Within r²SCAN+rVV10, SrMgAg2 in Pnma, #62 is found to have a formation enthalpy of -0.19 eV/atom. Within RPBE, Hf4GaSi in P4/mcc, #124 (remark: −2.40 eV and −2.83 eV on other faces) is found to have a ΔE_N (RPBE) of -2.68 eV. Ag4Cd in I4/m, #87 was studied in r²SCAN+rVV10, where its G equals 30 GPa and its Young's modulus of elasticity equals 83 GPa. A (0 0 1)-oriented surface of Cs2TaNiS4 in C2/c, #15 was studied in r²SCAN+rVV10, where its E_surf equals 0.19 J/m2. LiRh2Al in Fm-3m was studied in DFT (r2SCAN), where its average volume per atom equals 12.7 Å³ per atom. A (11-21)-oriented surface of Ti6Si2B in P-62m, #189 was studied in DFT-PBEsol, where its E_surf equals 2.45 J/m2. Within r²SCANh, MnTaO4 in P-1, #2 is found to have a calculated minimum direct band gap of 2.39 eV, a D_calc of 7.59 g/cm3 and a formation energy with respect to competing phases of -9 meV per atom. Within DFT (r2SCAN), Mn2Fe3Al4 in I4/mmm is found to have a formation enthalpy of -0.22 eV/atom. Within DFT (r2SCAN), a (3 1 0)-oriented surface of ordered Mg0.75Zn0.25O in Pm-3m, #221 is found to have an E_surf of 1.49 J/m2. Within RPBE, a (0 1 0)-oriented surface of AlGe in Pbca, #61 (slab: large) is found to have a ΔE_Cl (RPBE) of -0.96 eV, an OH adsorption energy (RPBE) of -0.54 eV and an energy of adsorption of Cl minus that of OH using the Hammer–Hansen–Nørskov revised PBE (RPBE) functional of -0.428 eV. rock-salt chromium mononitride in Fm-3m, #225 was studied in DFT (r2SCAN), where its maximum atomic magnetic moment μ_max equals 2.33 μ_B, its saturation magnetic polarisation Js equals 0.00 T and its ferromagnetic stabilization energy relative to the lowest competing magnetic order equals -249 meV per magnetic atom. As measured, CrN (Fm-3m) has an ordered moment of 2.4 μB (for Cr, in the orthorhombic phase below the Néel point, by neutron diffraction). A (1 3 0)-oriented surface of CaMg2Pt in Cmcm, #63 was studied in DFT (r2SCAN), where its vacuum work function equals 3.41 eV. Within hybrid DFT (HSE06), Cu4Hg8PdGa3S16 in I-4, #82 is found to have a calculated bandgap of 0.68 eV. Within r²SCAN+rVV10, ordered PbBr0.5Cl1.5 in C2/m, #12 is found to have a D_calc of 5.14 g/cm3, a formation energy with respect to competing phases of 81 meV per atom and a cohesive energy Ec of 3.23 eV/atom. Within band alignment in G0W0 (on r²SCAN's bands), a (1 1 2)-oriented surface of Al2GeSe in P-4m2, #115 is found to have an ionisation energy of the most stable surface (G₀W₀) of 5.81 eV and an E_vac − E_CBM (G0W0, most stable face) of 4.31 eV. Within DFT (r2SCAN), Sr6Si2O in P21/c, #14 is found to have a bulk modulus B0 of 29 GPa.